Relaxed structures from a DFT study of Ag on Ge's site in GeO2 (P3121)

They can include metastable forms and reference structures, such as a clean host or a free molecule. Learned potentials proposed many of the starting structures, and made any amorphous part.

A periodic cell (AgGe23O48, charge +3, atomic moments summing to 3.5 μB), relaxed in r2SCAN with forces of up to 1.25 eV/Å left:
72
Lattice="-4.9875 -8.6387 0 -9.9751 0 0 0 0 -11.3487" pbc="T T T"
Ge -8.695 -6.291 -11.294
Ge -11.005 -1.971 -11.321
O -9.377 -4.736 -10.867
O -1.743 -0.398 -10.95
O -4.141 -4.453 -10.841
O -6.484 -0.324 -10.826
O -13.915 -8.277 -10.261
O -8.788 -7.382 -9.897
O -6.277 -2.925 -9.921
O -11.128 -2.845 -9.791
O -13.7 -7.165 -9.75
Ge -5.288 -4.329 -9.499
Ge -2.645 -0.016 -9.497
Ge -10.26 -4.325 -9.399
O -6.234 -5.745 -9.081
O -3.761 -1.333 -8.958
O -11.403 -5.58 -8.94
Ag -5.765 -0.457 -8.917
O -6.67 -8.32 -8.067
O -9.039 -4.183 -8.122
O -4.328 -4 -8.049
O -12.109 -8.157 -7.833
Ge -6.088 -6.717 -7.608
Ge -3.643 -2.475 -7.557
Ge -11.333 -6.578 -7.497
O -9.654 -7.025 -7.079
O -4.46 -6.884 -6.999
O -2 -2.717 -7.033
Ge -8.661 -3.328 -6.671
O -6.962 -2.95 -6.693
O -7.053 -6.011 -6.296
O -4.561 -1.593 -6.322
O -9.497 -1.883 -6.164
O -12.018 -5.794 -6.089
Ge -8.674 -6.401 -5.774
Ge -1.214 -1.945 -5.658
Ge -3.684 -6.191 -5.582
Ge -6.085 -1.944 -5.511
O -9.195 -4.65 -5.357
O -6.768 -0.368 -5.153
O -1.788 -0.349 -5.23
O -4.328 -4.629 -5.074
O -8.809 -7.311 -4.279
O -11.34 -3.027 -4.258
O -13.807 -7.273 -4.197
O -6.138 -2.839 -3.984
Ge -10.257 -4.331 -3.834
Ge -7.799 -0.004 -3.761
Ge -2.781 -0.02 -3.804
Ge -5.311 -4.343 -3.658
O -11.127 -5.804 -3.498
O -3.72 -1.456 -3.363
O -8.795 -1.393 -3.33
O -6.422 -5.614 -3.23
O -9.172 -4.036 -2.494
O -6.791 -8.322 -2.378
O -11.802 -8.292 -2.334
O -4.132 -4.079 -2.228
Ge -11.071 -6.735 -1.982
Ge -6.271 -6.733 -1.857
Ge -8.585 -2.464 -1.942
Ge -3.519 -2.352 -1.865
O -4.561 -6.814 -1.399
O -6.925 -2.76 -1.416
O -9.474 -7.043 -1.343
O -1.898 -2.736 -1.326
Ge -3.693 -5.404 -0.861
O -11.97 -5.751 -0.802
O -9.346 -1.8 -0.501
O -4.439 -1.701 -0.54
O -7.029 -6.023 -0.446
Ge -6.128 -1.974 -0.075

A periodic cell (AgGe23O48, atomic moments summing to 0.9 μB), relaxed in r2SCAN with forces of up to 0.14 eV/Å left:
72
Lattice="-4.9875 -8.6387 0 -9.9751 0 0 0 0 -11.3487" pbc="T T T"
Ge -1.204 -2.024 -11.336
Ge -6.2 -1.738 -11.261
O -9.318 -4.745 -10.861
O -4.344 -4.57 -10.942
O -1.797 -0.434 -10.88
O -6.701 -0.083 -10.839
O -4.256 -7.324 -10.253
O -8.723 -7.287 -9.9
O -11.373 -3.095 -9.932
O -6.367 -2.85 -9.891
Ge -5.3 -4.197 -9.5
Ge -7.686 -8.629 -9.439
Ge -10.298 -4.401 -9.433
Ag -12.776 -8.075 -9.21
O -6.308 -5.554 -8.982
O -11.233 -5.81 -8.865
O -3.754 -1.29 -8.914
O -8.863 -1.195 -8.911
O -6.598 -8.248 -8.097
O -9.248 -3.922 -8.093
O -4.239 -3.921 -8.112
O -11.413 -8.457 -7.848
Ge -5.972 -6.667 -7.657
Ge -8.582 -2.358 -7.6
Ge -3.586 -2.387 -7.548
Ge -10.872 -6.812 -7.42
O -4.235 -6.863 -7.259
O -9.167 -6.873 -7.056
O -6.925 -2.666 -7.09
O -1.919 -2.677 -7.066
O -11.774 -6.075 -6.082
O -6.689 -6.065 -6.148
O -9.38 -1.755 -6.131
O -4.423 -1.718 -6.145
Ge -13.488 -6.274 -5.719
Ge -11.052 -2.011 -5.661
Ge -6.111 -1.944 -5.699
Ge -8.359 -6.244 -5.606
O -4.162 -4.724 -5.189
O -1.761 -0.464 -5.178
O -9.082 -4.712 -5.134
O -6.714 -0.391 -5.133
O -13.83 -7.395 -4.402
O -8.709 -7.34 -4.272
O -11.234 -3.088 -4.278
O -6.298 -3.031 -4.322
Ge -10.166 -4.391 -3.771
Ge -5.26 -4.362 -3.841
Ge -2.772 -0.101 -3.78
Ge -7.796 -0.036 -3.782
O -6.397 -5.649 -3.417
O -11.243 -5.697 -3.287
O -8.841 -1.36 -3.282
O -3.868 -1.371 -3.273
O -6.75 -8.322 -2.391
O -4.357 -3.968 -2.375
O -11.85 -8.261 -2.341
O -9.194 -3.998 -2.346
Ge -6.2 -6.7 -2.007
Ge -8.636 -2.399 -1.861
Ge -11.172 -6.713 -1.845
Ge -3.745 -2.406 -1.839
O -4.482 -6.763 -1.653
O -2.066 -2.681 -1.379
O -9.513 -7.02 -1.342
O -6.966 -2.488 -1.328
O -6.985 -6.026 -0.572
O -12.037 -5.97 -0.489
O -9.507 -1.783 -0.463
O -4.513 -1.631 -0.449
Ge -3.788 -6.159 -0.15
Ge -8.63 -6.289 0

A periodic cell (AgGe23O48, charge +2, atomic moments summing to 2.6 μB), relaxed in r2SCAN with forces of up to 0.31 eV/Å left:
72
Lattice="-4.9875 -8.6387 0 -9.9751 0 0 0 0 -11.3487" pbc="T T T"
Ge -8.622 -6.25 -11.311
Ge -11.062 -1.974 -11.264
Ge -6.197 -1.893 -11.316
O -7.038 -0.399 -11.261
O -9.355 -4.723 -10.853
O -1.811 -0.413 -10.879
O -4.049 -4.615 -10.732
Ag -11.645 -7.408 -10.168
O -14.195 -7.803 -9.91
O -8.821 -7.33 -9.93
O -6.307 -2.967 -9.91
O -11.153 -2.913 -9.765
Ge -5.269 -4.298 -9.466
Ge -10.217 -4.34 -9.363
O -9.364 -0.241 -9.354
Ge -2.777 -0.025 -9.445
O -6.248 -5.703 -9.05
O -3.792 -1.379 -8.987
O -11.269 -5.673 -8.853
O -11.657 -8.311 -8.224
O -9.03 -4.148 -8.075
O -6.797 -8.256 -8.02
O -4.313 -3.983 -8.014
Ge -6.097 -6.695 -7.597
Ge -3.643 -2.42 -7.581
Ge -11.129 -6.862 -7.451
O -4.435 -6.902 -7.074
O -9.419 -6.976 -7.001
O -1.986 -2.697 -7.043
O -6.928 -3.007 -6.676
Ge -8.642 -3.276 -6.639
O -6.907 -5.976 -6.179
O -4.419 -1.685 -6.17
O -11.91 -6.051 -6.092
O -9.494 -1.839 -6.137
Ge -8.539 -6.327 -5.664
Ge -1.23 -1.907 -5.676
Ge -3.622 -6.27 -5.649
Ge -6.024 -1.975 -5.551
O -9.122 -4.576 -5.295
O -6.793 -0.427 -5.268
O -1.809 -0.323 -5.198
O -4.171 -4.693 -5.047
O -13.817 -7.355 -4.268
O -8.755 -7.243 -4.177
O -11.317 -2.952 -4.243
O -6.061 -2.866 -4.006
Ge -10.215 -4.224 -3.794
Ge -7.755 -0.041 -3.832
Ge -2.778 -0.019 -3.755
Ge -5.237 -4.371 -3.701
O -11.147 -5.664 -3.474
O -6.375 -5.623 -3.269
O -8.714 -1.408 -3.286
O -3.743 -1.42 -3.275
O -11.598 -8.279 -2.557
O -6.751 -8.328 -2.352
O -9.156 -3.993 -2.434
O -4.14 -4.067 -2.186
Ge -11.003 -6.721 -2.062
Ge -6.224 -6.728 -1.884
Ge -8.524 -2.433 -1.852
Ge -3.587 -2.308 -1.766
O -4.51 -6.796 -1.461
O -9.423 -6.984 -1.363
O -6.893 -2.814 -1.336
O -1.983 -2.773 -1.237
Ge -3.677 -5.378 -0.882
O -11.971 -5.907 -0.775
O -6.962 -5.995 -0.47
O -9.436 -1.77 -0.506
O -4.479 -1.683 -0.426

A periodic cell (AgGe53O108, charge +2, atomic moments summing to 2.6 μB), relaxed in r2SCAN:
162
Lattice="7.4813 -4.3193 -11.3487 0 8.6387 -11.3487 7.4813 4.3193 11.3487" pbc="T T T"
O 8.408 4.739 -20.915
O 8.003 2.493 -17.465
Ge 6.3 2.422 -16.97
O 5.744 4.003 -16.518
O 8.628 5.604 -15.615
O 3.725 5.737 -15.646
O 6.284 1.362 -15.524
Ge 7.282 0.002 -15.132
Ge 9.716 4.318 -15.133
Ge 4.722 4.396 -15.112
O 8.743 2.888 -14.669
O 11.201 7.229 -14.624
O 6.176 7.338 -14.634
O 10.706 4.622 -13.705
O 5.784 4.703 -13.745
O 8.375 0.28 -13.645
Ge 8.95 2.029 -13.164
Ge 11.419 6.168 -13.227
Ge 6.394 6.277 -13.232
O 3.049 5.957 -12.886
O 5.58 1.715 -12.774
O 8.078 6.025 -12.773
Ge 8.834 -1.065 -12.24
O 8.028 2.671 -11.836
O 5.538 6.906 -11.835
O 10.621 6.868 -11.824
Ge 3.789 6.759 -11.496
Ge 6.34 2.429 -11.351
Ge 8.939 6.666 -11.378
O 3.161 8.345 -11.12
O 8.366 -0.151 -10.857
O 10.767 3.901 -10.854
O 5.753 4.011 -10.899
O 13.242 8.24 -10.871
O 8.408 8.274 -10.888
O 6.16 1.334 -9.974
O 8.714 5.633 -9.962
O 3.651 5.74 -10.028
O 11.201 1.286 -9.865
O 13.771 5.683 -9.849
Ge 7.252 0.045 -9.482
Ge 9.748 4.299 -9.462
Ge 4.691 4.418 -9.546
Ag 4.357 8.65 -9.476
Ge 7.476 8.642 -9.457
Ge 12.256 8.642 -9.458
O 0.84 7.904 -9.18
O 6.317 -1.386 -9.086
O 3.716 3.031 -9.056
O 8.708 2.968 -8.977
O 11.231 7.296 -8.969
O 6.342 7.373 -8.956
O 8.229 0.376 -8.058
O 10.76 4.665 -8.062
O 5.685 4.75 -8.119
O 8.412 9.008 -8.028
O 13.232 9.042 -8.037
O 3.188 8.923 -7.804
Ge 3.95 1.993 -7.658
Ge 6.41 -2.343 -7.59
Ge 8.908 1.926 -7.565
Ge 6.414 6.246 -7.58
Ge 11.367 6.238 -7.568
O 8.068 -2.559 -7.061
O 5.594 1.749 -7.097
O 10.574 1.662 -7.063
O 8.065 5.958 -7.07
O 13.012 5.948 -6.983
O 3.037 5.751 -6.808
Ge 1.347 5.389 -6.683
O 3.061 2.724 -6.29
O 5.597 -1.569 -6.218
O 8.1 2.63 -6.164
O 13.06 2.606 -6.155
O 10.548 6.949 -6.177
O 5.543 7.006 -6.242
O 10.538 -1.643 -6.036
Ge 1.462 2.296 -5.753
Ge 3.94 -1.841 -5.695
Ge 6.423 2.422 -5.688
Ge 11.381 2.363 -5.658
Ge 8.882 6.692 -5.681
Ge 8.847 -1.907 -5.623
Ge 3.945 6.708 -5.601
O 0.89 4.044 -5.277
O 3.22 -0.299 -5.217
O 10.775 3.942 -5.179
O 5.819 4.018 -5.234
O 8.199 8.247 -5.234
O 3.255 8.258 -5.164
O 8.248 -0.331 -5.131
O 6.198 1.389 -4.268
O 8.707 5.65 -4.269
O 6.175 9.941 -4.285
O 11.212 1.313 -4.245
O 1.262 1.438 -4.246
O 3.813 5.7 -4.149
Ge 12.205 -0.072 -3.806
Ge 2.232 0.004 -3.787
Ge 7.211 0.041 -3.757
Ge 4.852 4.321 -3.788
Ge 9.749 4.319 -3.789
Ge 7.209 8.598 -3.815
O 3.815 2.941 -3.425
O 13.768 2.96 -3.395
O 8.71 2.987 -3.305
O 6.193 7.252 -3.302
O 11.205 7.333 -3.326
O 8.622 11.679 -3.303
O 13.225 0.32 -2.397
O 3.256 0.38 -2.409
O 10.782 4.695 -2.405
O 8.245 8.97 -2.441
O 8.202 0.392 -2.338
O 5.825 4.622 -2.348
Ge 3.947 1.93 -1.974
Ge 8.884 1.947 -1.892
Ge 13.78 1.902 -1.947
Ge 6.427 6.219 -1.887
Ge 11.38 6.275 -1.919
Ge 8.839 10.547 -1.949
O 10.549 1.688 -1.394
O 0.518 1.83 -1.443
O 8.104 6.013 -1.41
O 5.596 10.223 -1.36
O 5.541 1.628 -1.322
O 3.069 5.918 -1.283
O 3.041 2.89 -0.768
O 13.008 2.702 -0.591
O 8.066 2.685 -0.505
O 5.6 6.889 -0.475
O 10.577 6.968 -0.508
O 8.065 11.193 -0.506
Ge 6.417 2.396 0.008
Ge 11.364 2.406 -0.005
Ge 8.909 6.716 -0.006
Ge 6.406 10.983 0.022
Ge 3.957 6.647 0.087
O 5.684 3.892 0.539
O 10.75 3.976 0.485
O 8.241 8.269 0.491
O 6.347 1.277 1.391
O 11.234 1.35 1.399
O 8.706 5.676 1.408
Ge 9.745 4.342 1.889
Ge 7.248 8.59 1.905
Ge 4.694 4.218 1.971
O 8.71 3.011 2.394
O 6.167 7.289 2.392
O 3.657 2.894 2.455
O 5.757 4.62 3.324
O 10.768 4.737 3.279
O 8.349 8.794 3.289
Ge 8.94 1.978 3.809
Ge 6.342 6.203 3.776
Ge 3.801 1.875 3.924
O 5.549 1.738 4.264
O 10.622 1.776 4.253
O 8.027 5.961 4.271
O 8.083 2.616 5.208
Ge 6.398 2.365 5.665
O 5.788 3.938 6.179

A periodic cell (AgGe53O108, charge +2, atomic moments summing to 2.6 μB), relaxed in r2SCAN with forces of up to 0.22 eV/Å left:
162
Lattice="7.4813 -4.3193 -11.3487 0 8.6387 -11.3487 7.4813 4.3193 11.3487" pbc="T T T"
O 8.246 4.918 -21.119
O 7.958 2.51 -17.479
Ge 6.257 2.431 -16.966
O 5.705 4.012 -16.511
O 8.577 5.586 -15.642
O 3.677 5.747 -15.643
O 6.276 1.374 -15.516
Ge 9.685 4.315 -15.17
Ge 7.257 0.001 -15.135
Ge 4.68 4.41 -15.105
O 8.757 2.849 -14.707
O 11.146 7.235 -14.614
O 6.156 7.342 -14.647
O 10.643 4.625 -13.724
O 5.742 4.721 -13.74
O 8.364 0.273 -13.642
Ge 8.946 2.033 -13.175
Ge 11.322 6.177 -13.205
Ge 6.354 6.297 -13.231
O 5.558 1.724 -12.775
O 3.063 5.937 -12.77
O 8.036 6.039 -12.769
Ge 8.804 -1.069 -12.275
O 8.011 2.674 -11.859
O 5.55 6.95 -11.815
O 10.524 6.897 -11.812
Ge 6.324 2.441 -11.357
Ge 3.831 6.781 -11.391
Ge 8.838 6.709 -11.346
Ge 13.81 6.663 -11.329
O 2.991 8.281 -11.274
O 10.714 3.909 -10.865
O 5.745 4.016 -10.875
O 13.138 8.233 -10.884
O 8.261 8.297 -10.857
O 8.385 -0.215 -10.839
O 6.167 1.33 -9.992
O 8.651 5.634 -9.954
O 11.187 1.301 -9.852
O 3.677 5.759 -9.944
O 13.732 5.702 -9.831
Ge 7.244 0.037 -9.489
Ge 9.701 4.314 -9.466
Ge 4.707 4.42 -9.499
Ge 12.171 8.641 -9.461
Ge 7.238 8.654 -9.464
O 0.671 8.143 -9.228
O 6.277 -1.371 -9.085
O 3.702 3.043 -9.032
O 8.684 2.961 -8.984
O 6.206 7.315 -9.006
O 11.158 7.295 -8.955
O 8.242 0.363 -8.079
O 5.706 4.718 -8.069
O 10.72 4.666 -8.067
O 3.311 8.976 -8.135
O 13.163 9.042 -8.051
O 8.218 9.034 -8.049
Ge 3.941 1.984 -7.651
Ge 6.352 -2.349 -7.603
Ge 8.896 1.922 -7.573
Ge 11.313 6.238 -7.553
Ge 6.374 6.272 -7.599
O 8.015 -2.586 -7.087
O 5.589 1.746 -7.099
O 10.563 1.671 -7.062
O 8.029 6.015 -7.068
O 12.959 5.944 -6.964
O 3.009 5.739 -6.791
Ge 1.315 5.404 -6.671
O 3.07 2.706 -6.266
O 5.52 -1.592 -6.239
O 8.092 2.616 -6.163
O 5.529 7.017 -6.231
O 10.512 6.953 -6.157
O 10.518 -1.726 -6.052
O 13.035 2.634 -6.133
Ge 3.858 -1.881 -5.736
Ge 8.811 -1.935 -5.658
Ge 1.466 2.302 -5.729
Ge 6.411 2.431 -5.693
Ge 8.836 6.728 -5.67
Ge 11.35 2.38 -5.649
Ge 3.929 6.724 -5.617
O 3.132 -0.332 -5.29
O 0.881 4.05 -5.257
O 8.217 -0.357 -5.167
O 5.805 4.023 -5.226
O 10.742 3.959 -5.173
O 3.198 8.279 -5.239
O 8.201 8.294 -5.191
O 6.181 1.391 -4.278
O 8.665 5.671 -4.264
O 11.17 1.324 -4.24
O 1.267 1.444 -4.221
O 6.197 9.999 -4.204
O 3.83 5.765 -4.134
Ge 12.153 -0.064 -3.786
Ge 2.234 -0.011 -3.807
Ge 7.197 0.035 -3.78
Ge 9.713 4.345 -3.786
Ge 4.863 4.38 -3.783
Ge 7.233 8.648 -3.756
O 13.738 2.966 -3.39
O 3.751 3.066 -3.39
O 8.672 3.012 -3.305
O 6.202 7.303 -3.271
O 11.175 7.339 -3.319
O 8.644 11.693 -3.231
O 3.384 0.384 -2.543
O 13.18 0.324 -2.385
O 8.2 0.397 -2.371
O 10.748 4.712 -2.4
O 8.262 9.003 -2.377
O 5.833 4.665 -2.34
Ge 3.972 1.946 -2.048
Ge 13.74 1.906 -1.943
Ge 8.861 1.956 -1.906
Ge 6.422 6.26 -1.863
Ge 11.354 6.288 -1.907
Ge 8.874 10.573 -1.86
O 0.482 1.824 -1.457
O 5.563 1.704 -1.38
O 10.53 1.706 -1.413
O 8.092 6.039 -1.374
O 3.045 5.886 -1.257
O 5.492 10.198 -1.327
O 2.993 2.737 -0.743
O 12.976 2.706 -0.582
O 8.064 2.683 -0.498
O 5.571 6.923 -0.459
O 10.573 6.979 -0.483
O 7.985 11.221 -0.486
Ge 6.407 2.426 0.001
Ge 11.325 2.416 -0.007
Ge 8.906 6.743 0.025
Ge 3.929 6.663 0.094
O 5.668 3.937 0.514
O 10.709 3.984 0.486
O 8.229 8.295 0.516
Ag 3.353 1.196 1.255
O 6.186 1.343 1.38
O 11.165 1.359 1.394
O 8.694 5.701 1.435
Ge 9.717 4.347 1.901
Ge 7.215 8.613 1.914
Ge 4.737 4.276 1.978
O 8.654 3.039 2.404
O 6.141 7.303 2.401
O 3.713 2.933 2.514
O 5.774 4.65 3.345
O 10.764 4.729 3.275
O 8.293 8.796 3.32
Ge 8.852 1.958 3.79
Ge 6.335 6.245 3.803
Ge 3.879 1.79 3.966
O 10.536 1.7 4.231
O 5.597 1.72 4.341
O 8.017 5.992 4.292
O 8.085 2.649 5.229
Ge 6.418 2.401 5.735
O 5.744 3.962 6.198

A periodic cell (AgGe23O48, charge +3, atomic moments summing to 3.4 μB), relaxed in r2SCAN with forces of up to 0.36 eV/Å left:
72
Lattice="-4.9875 -8.6387 0 -9.9751 0 0 0 0 -11.3487" pbc="T T T"
Ge -8.606 -6.236 -11.321
Ge -11.039 -1.94 -11.251
O -6.999 -0.434 -11.263
O -9.332 -4.703 -10.864
O -1.799 -0.387 -10.871
O -4.054 -4.579 -10.739
Ag -11.668 -7.382 -10.197
O -8.851 -7.333 -9.955
O -6.324 -2.985 -9.906
O -14.2 -8 -9.757
O -11.129 -2.89 -9.762
Ge -10.195 -4.32 -9.378
Ge -5.26 -4.317 -9.447
Ge -2.792 -0.014 -9.448
O -9.32 -0.441 -9.199
O -6.237 -5.723 -9.058
O -3.815 -1.371 -9.004
O -11.258 -5.674 -8.893
O -11.673 -8.252 -8.275
O -9.046 -4.179 -8.054
O -6.812 -8.255 -8.024
O -4.313 -3.974 -8.007
Ge -6.099 -6.704 -7.593
Ge -3.649 -2.402 -7.587
Ge -11.116 -6.81 -7.453
O -4.436 -6.906 -7.069
O -1.988 -2.675 -7.067
O -9.429 -7.005 -6.992
O -6.93 -2.995 -6.676
Ge -8.641 -3.281 -6.633
O -6.919 -5.96 -6.195
O -4.429 -1.665 -6.179
O -11.921 -6.017 -6.113
O -9.493 -1.843 -6.137
Ge -8.539 -6.329 -5.664
Ge -1.234 -1.893 -5.694
Ge -3.629 -6.258 -5.648
Ge -6.023 -1.972 -5.542
O -9.138 -4.584 -5.299
O -6.786 -0.414 -5.255
O -1.797 -0.305 -5.208
O -4.177 -4.677 -5.062
O -11.344 -2.944 -4.263
O -13.789 -7.325 -4.248
O -8.754 -7.235 -4.173
O -6.056 -2.857 -3.994
Ge -10.253 -4.224 -3.825
Ge -7.748 -0.029 -3.821
Ge -2.763 -0.006 -3.764
Ge -5.228 -4.364 -3.704
O -11.192 -5.657 -3.478
O -6.35 -5.624 -3.262
O -8.725 -1.393 -3.293
O -3.736 -1.407 -3.287
O -11.619 -8.277 -2.501
O -9.219 -3.991 -2.44
O -6.748 -8.327 -2.349
O -4.116 -4.058 -2.184
Ge -10.995 -6.7 -2.073
Ge -6.205 -6.732 -1.882
Ge -8.572 -2.44 -1.883
Ge -3.553 -2.298 -1.792
O -9.427 -6.978 -1.359
O -4.496 -6.801 -1.43
O -6.937 -2.851 -1.371
O -1.959 -2.743 -1.225
Ge -3.674 -5.367 -0.879
O -11.969 -5.932 -0.746
O -6.947 -5.988 -0.472
O -9.394 -1.746 -0.484
O -4.506 -1.659 -0.476
Ge -6.169 -2.036 -0.017

A periodic cell (AgGe23O48, charge +3, atomic moments summing to 1.7 μB), relaxed in r2SCAN with forces of up to 1.03 eV/Å left:
72
Lattice="-4.9875 -8.6387 0 -9.9751 0 0 0 0 -11.3487" pbc="T T T"
Ge -8.589 -6.233 -11.324
Ge -11.066 -1.941 -11.268
Ge -6.163 -1.805 -11.284
O -6.972 -0.242 -11.251
O -9.343 -4.708 -10.877
O -1.81 -0.383 -10.878
O -4.03 -4.622 -10.711
Ag -11.676 -7.281 -10.204
O -8.828 -7.306 -9.941
O -6.303 -2.899 -9.905
O -11.136 -2.883 -9.763
O -14.232 -8.042 -9.719
Ge -5.276 -4.256 -9.469
Ge -10.2 -4.309 -9.397
Ge -2.788 -0.007 -9.449
O -9.291 -0.51 -9.17
O -6.274 -5.654 -9.073
O -3.806 -1.356 -8.98
O -11.294 -5.679 -8.931
O -11.56 -8.236 -8.477
O -6.803 -8.229 -8.036
O -9.115 -4.243 -8.015
O -4.321 -3.963 -8.018
Ge -6.118 -6.662 -7.629
Ge -3.647 -2.404 -7.578
Ge -11.098 -6.843 -7.49
O -4.45 -6.869 -7.112
O -9.432 -7.047 -6.988
O -1.995 -2.7 -7.04
O -6.951 -3.038 -6.695
Ge -8.663 -3.32 -6.621
O -6.936 -5.961 -6.206
O -4.447 -1.683 -6.172
O -11.919 -6.102 -6.138
O -9.496 -1.867 -6.142
Ge -8.544 -6.351 -5.656
Ge -3.645 -6.259 -5.678
Ge -1.23 -1.921 -5.669
Ge -6.042 -2.018 -5.556
O -9.151 -4.616 -5.278
O -6.825 -0.459 -5.325
O -1.817 -0.336 -5.199
O -4.15 -4.676 -5.065
O -13.802 -7.334 -4.288
O -8.764 -7.261 -4.168
O -11.316 -2.957 -4.231
O -6.074 -2.9 -4.006
Ge -7.756 -0.039 -3.879
Ge -10.211 -4.216 -3.762
Ge -2.78 -0.039 -3.75
Ge -5.208 -4.386 -3.701
O -11.199 -5.611 -3.374
O -6.326 -5.658 -3.288
O -8.737 -1.38 -3.311
O -3.749 -1.438 -3.264
O -11.586 -8.298 -2.599
O -9.121 -3.967 -2.425
O -6.751 -8.345 -2.346
O -4.129 -4.084 -2.158
Ge -10.99 -6.761 -2.053
Ge -6.197 -6.75 -1.895
Ge -8.544 -2.379 -1.865
Ge -3.58 -2.316 -1.753
O -9.413 -6.993 -1.353
O -4.488 -6.829 -1.435
O -6.898 -2.642 -1.319
O -1.98 -2.791 -1.213
Ge -3.686 -5.398 -0.858
O -11.982 -6.042 -0.676
O -6.941 -5.973 -0.502
O -9.438 -1.721 -0.503
O -4.454 -1.651 -0.41

A periodic cell (AgGe23O48, charge +4, atomic moments summing to 0.8 μB), relaxed in r2SCAN with forces of up to 0.26 eV/Å left:
72
Lattice="-4.9875 -8.6387 0 -9.9751 0 0 0 0 -11.3487" pbc="T T T"
Ge -8.56 -6.243 -11.329
Ge -11.068 -1.951 -11.256
Ge -6.163 -1.931 -11.323
O -7.049 -0.342 -11.158
O -9.311 -4.712 -10.886
O -1.812 -0.394 -10.868
O -4.035 -4.609 -10.709
Ag -11.615 -7.295 -10.229
O -14.209 -7.671 -9.853
O -8.84 -7.317 -9.945
O -6.323 -2.948 -9.906
O -11.107 -2.882 -9.745
Ge -5.27 -4.293 -9.451
Ge -10.161 -4.307 -9.408
O -9.35 -0.134 -9.382
Ge -2.8 -0.021 -9.443
O -6.257 -5.7 -9.062
O -11.258 -5.71 -8.969
O -3.827 -1.362 -8.977
O -11.57 -8.211 -8.493
O -6.761 -8.26 -8.057
O -9.112 -4.265 -8.006
O -4.327 -3.975 -8.006
Ge -6.115 -6.685 -7.595
Ge -3.659 -2.41 -7.568
Ge -11.081 -6.827 -7.48
O -4.445 -6.901 -7.088
O -9.421 -7.063 -6.991
O -2.002 -2.699 -7.048
O -6.956 -3.021 -6.676
Ge -8.664 -3.32 -6.613
O -11.918 -6.078 -6.154
O -6.943 -5.968 -6.195
O -4.455 -1.675 -6.172
O -9.505 -1.869 -6.143
Ge -3.636 -6.269 -5.663
Ge -1.242 -1.915 -5.679
Ge -8.55 -6.362 -5.645
Ge -6.039 -2.015 -5.53
O -9.162 -4.624 -5.282
O -6.791 -0.442 -5.256
O -1.819 -0.325 -5.21
O -4.146 -4.683 -5.065
O -13.776 -7.326 -4.258
O -8.769 -7.263 -4.155
O -11.336 -2.956 -4.238
O -6.063 -2.899 -3.985
Ge -10.244 -4.231 -3.789
Ge -7.759 -0.046 -3.828
Ge -2.768 -0.035 -3.753
Ge -5.209 -4.394 -3.707
O -11.216 -5.646 -3.411
O -6.322 -5.667 -3.282
O -8.752 -1.392 -3.299
O -3.748 -1.428 -3.269
O -11.631 -8.309 -2.485
O -9.179 -3.995 -2.426
O -6.737 -8.36 -2.346
O -4.122 -4.081 -2.159
Ge -10.97 -6.743 -2.061
Ge -6.172 -6.768 -1.899
Ge -8.585 -2.418 -1.874
Ge -3.577 -2.31 -1.769
O -4.461 -6.825 -1.435
O -9.413 -7.015 -1.335
O -6.932 -2.71 -1.346
O -1.998 -2.801 -1.187
Ge -3.671 -5.384 -0.858
O -11.957 -6.038 -0.667
O -6.908 -6.002 -0.492
O -9.431 -1.734 -0.489
O -4.495 -1.617 -0.449

A periodic cell (AgGe23O48, charge +4, atomic moments summing to 2.5 μB), relaxed in r2SCAN with forces of up to 0.20 eV/Å left:
72
Lattice="-4.9875 -8.6387 0 -9.9751 0 0 0 0 -11.3487" pbc="T T T"
Ge -8.56 -6.234 -11.316
Ge -11.062 -1.923 -11.248
O -7.011 -0.319 -11.247
O -9.312 -4.699 -10.883
O -1.817 -0.374 -10.868
O -4.052 -4.594 -10.71
Ag -11.659 -7.221 -10.25
O -8.844 -7.307 -9.94
O -6.325 -2.933 -9.905
O -14.193 -7.882 -9.797
O -11.113 -2.868 -9.745
Ge -10.159 -4.285 -9.407
Ge -5.277 -4.291 -9.436
Ge -2.802 -0.008 -9.437
O -9.307 -0.353 -9.293
O -6.276 -5.683 -9.054
O -11.274 -5.676 -8.961
O -3.821 -1.364 -8.99
O -11.546 -8.187 -8.551
O -6.795 -8.252 -8.034
O -9.117 -4.261 -7.999
O -4.326 -3.966 -8.002
Ge -6.117 -6.689 -7.602
Ge -3.655 -2.398 -7.574
Ge -11.078 -6.827 -7.496
O -4.448 -6.902 -7.091
O -1.999 -2.69 -7.052
O -9.423 -7.063 -6.994
O -6.954 -3.007 -6.682
Ge -8.661 -3.315 -6.61
O -11.918 -6.095 -6.163
O -6.939 -5.964 -6.195
O -4.45 -1.669 -6.173
O -9.5 -1.866 -6.134
Ge -8.546 -6.36 -5.651
Ge -3.636 -6.278 -5.667
Ge -1.24 -1.907 -5.683
Ge -6.033 -2.012 -5.528
O -9.161 -4.621 -5.283
O -6.779 -0.44 -5.233
O -1.809 -0.317 -5.206
O -4.136 -4.689 -5.066
O -13.765 -7.325 -4.25
O -8.773 -7.259 -4.158
O -11.342 -2.953 -4.244
O -6.061 -2.908 -3.99
Ge -10.251 -4.23 -3.799
Ge -7.754 -0.045 -3.812
Ge -2.769 -0.028 -3.757
Ge -5.205 -4.401 -3.714
O -11.226 -5.643 -3.416
O -6.318 -5.671 -3.281
O -8.756 -1.387 -3.288
O -3.748 -1.426 -3.28
O -11.639 -8.301 -2.446
O -9.195 -3.998 -2.427
O -6.748 -8.358 -2.341
O -4.117 -4.078 -2.164
Ge -10.97 -6.724 -2.058
Ge -6.18 -6.768 -1.893
Ge -8.6 -2.425 -1.874
Ge -3.555 -2.31 -1.785
O -4.469 -6.826 -1.426
O -6.939 -2.736 -1.366
O -9.419 -7 -1.325
O -1.978 -2.779 -1.19
Ge -3.693 -5.377 -0.854
O -11.969 -6.008 -0.67
O -6.914 -5.984 -0.495
O -9.416 -1.734 -0.476
O -4.493 -1.621 -0.472
Ge -6.145 -1.981 -0.007
